formula & space group & case & functional & remark & volume [Å³/atom] & experimental value \\
\hline
Ti$_5$CuAl$_4$ & P4/mmm, tetragonal & - & GGA-PBEsol & - & 15.3 & - \\
BaRu$_2$SiP & I4mm, tetragonal & - & r²SCAN & - & 20.2 & - \\
NpCuTe$_2$ & P2$_1$/c, monoclinic & - & LDA & - & 23.2 & - \\
MnCoGe & P6$_3$/mmc, hexagonal & - & SevenNet-l3i5 (machine-learned potential) & - & 12.3 & - \\
AgAl$_2$Se$_4$ & P$\bar{4}$2m, tetragonal & - & rMS-RPBEl & - & 26.2 & - \\
ordered Si$_{3.5}$Ge$_{0.5}$C$_3$ & R3m, rhombohedral & at 1 GPa & r2SCAN+rVV10 & doubtful: the cell's symmetry or starting geometry may have kept it from a lower structure & 11.6 & - \\
NbSn$_3$SSe$_7$ & P3m1, trigonal & - & r2SCAN+D3(BJ) & - & 24.8 & - \\
Ag$_2$CdGeTe$_3$S & P1, triclinic & P1 order with 67% unlike pairs & HSE & - & 29.9 & - \\
ordered SnS$_{1.5}$Se$_{0.5}$ & C2/m, monoclinic & +2% biaxial strain in the (001) plane & rev-vdW-DF2 & - & 25.0 & - \\
TiPt$_2$S$_5$Se & Cm, monoclinic & +1.5% uniaxial strain along [100] & PET-OMat-S+D3(BJ) (machine-learned potential) & - & 18.5 & - \\
CrNiF$_6$ & R$\bar{3}$, rhombohedral & - & HSE & - & 12.3 & - \\
Pt4CoCuAl6 & I4/mmm & -0.5% biaxial strain in the (001) plane & r²SCAN & - & 13.6 & - \\
TiRuAl & Amm2, orthorhombic & +3% uniaxial strain along [001] & GGA-PBEsol & - & 15.3 & - \\
C$_5$BCl$_2$MnO$_5$ & Fdd2, orthorhombic & at 2 GPa & HSE06+D3 & - & 15.2 & C5BCl2MnO5 (Fdd2) at ambient pressure: volume 17.30 Å³/atom (173 K, diffraction) \\
AgY$_3$As$_2$Te$_2$ & P$\bar{4}$m2, tetragonal & - & r²SCAN & - & 31.8 & - \\
ordered In$_{0.8}$Ga$_{0.2}$P$_{0.8}$As$_{0.2}$ & R3m, rhombohedral & - & PET-MAD-S 1.6 (machine-learned potential) & - & 25.1 & - \\